Computed values

According to hybrid DFT (HSE06), TaRh₇ (Fm-3m) has a bulk modulus of 291 GPa.
At the DFT (r2SCAN) level, FeNi₃Al₄ (P4/mmm) (under biaxial strain of +2.4% in the (100) plane) shows a lattice constant c of 11.66 Å, a density of 5.898 g/cm³, a mean distance to the nearest neighbour of 2.485 Å, a shortest distance from Fe to its first shell of neighbours of 2.453 Å, a longest distance from Fe to its first shell of neighbours of 2.453 Å and a strain normal to the (100) plane of -2.226 %.
According to DFT-PBEsol, L21 NbRu₂Al (ε_[001] = +1.6%, uniaxial) has a volume of 14.5 Å³/atom. When unstrained NbRu2Al (Fm-3m) is measured, the volume is 14.43 Å³/atom (diffraction).
According to DFT-PBEsol, NaLi₅TePo₂ (Imm2) has a volume of 25.4 Å³/atom.
At the DFT-PBEsol level, ordered RbIBr₀.₅Cl₀.₅ (Cm) shows a volume of 42.1 Å³/atom.
According to DFT (r2SCAN), BeCd5S4Se2 (Cm) has a mean distance from the Be site to its 4 nearest neighbours of 2.289 Å.
According to DFT (r2SCAN), ordered TiPtNiIn₀.₅Al₀.₅ (P-4m2) has a density of states within about 0.2 eV of the Fermi level of 0.752 states/eV per atom.
At the N12 level, ordered Ta₀.₂₅Nb₀.₇₅As₀.₅P₀.₅ (Cm) (under biaxial strain of -3.6% in the (001) plane) shows a lowest optical phonon at the zone centre (negative if imaginary) of 147.1 cm⁻¹.
According to DFT (r2SCAN), BaSrCuAg (F-43m) has a density of 5.434 g/cm³, a mean distance to the nearest neighbour of 3.401 Å, a lattice constant a of 7.854 Å and a mean distance from the Cu site to its 8 nearest neighbours of 3.401 Å.
At the DFT-PBEsol level, Al4NP2As (P-4m2) shows a bulk modulus of 98 GPa.
At the hybrid DFT (HSE06) level, MgCdZnO₃ (P-3m1) shows a volume of 10.7 Å³/atom.
According to MACE-MPA-0 (machine-learned potential), La₂Zn₂AsSbO₂ (P4mm) (under biaxial strain of +1.6% in the (001) plane) has a volume of 20.5 Å³/atom.
According to DFT-PBEsol, WAlO₄ (Cmmm) (under biaxial strain of +1% in the (001) plane) (remark: without LO-TO splitting) has a highest zone-center phonon of 844 cm-1.
According to MACE-MPA-0 (machine-learned potential), HfCoP (P-62m) has a lowest optical phonon at the zone centre (negative if imaginary) of 102.4 cm⁻¹.
At the DFT (r2SCAN) level, PdGeSi (I4mm) shows a formation energy of 0.10 eV/atom.
At the BLYP+D3(BJ) level, Cs₂Na₂HgP₂ (R-3m) shows a lowest optical phonon at the zone centre (negative if imaginary) of 34.97 cm⁻¹.
At the SCAN+rVV10 level, Ti2MoGa (P4/mmm) shows a formation energy of -0.47 eV/atom.
At the DFT-PBEsol level, AlSiP (P3m1) (-3% uniaxial strain along [0001]) shows a computed smallest direct gap of 1.479 eV.
At the hybrid DFT (HSE06) level, ZrNbCr₄ (F-43m) shows a lowest optical phonon at the zone centre (negative if imaginary) of 198.1 cm⁻¹.
According to hybrid DFT (HSE06), ordered ZrTa₀.₅Nb₂.₅O₆ (P1) has a computed band gap of 1.90 eV.
At the optB86b-vdW level, B2PAs (P-4m2) (-0.75% biaxial strain in the (100) plane) shows a volume of 12.6 Å³/atom.
At the HSE06+BSE level, orthorhombic potassium niobium oxide (under biaxial strain of +1.2% in the (001) plane) shows a binding energy of the lowest direct exciton of 0.454 eV, an energy of the lowest bright exciton of 3.837 eV and a refractive index at 589 nm with excitons of 2.363. Experimentally, unstrained KNbO3 (Amm2) has a refractive index of 2.2912 (single crystal, at 600 nm).
According to rVV10, COS (carbon oxysulfide) (R3m) has a lowest optical phonon at the zone centre (negative if imaginary) of 105.0 cm⁻¹.
According to PET-OMat-S (machine-learned potential), ordered Mg₀.₄Zn₀.₆S₀.₄Te₀.₆ (R3m) (remark: without LO-TO splitting) has a highest zone-center phonon of 320 cm-1.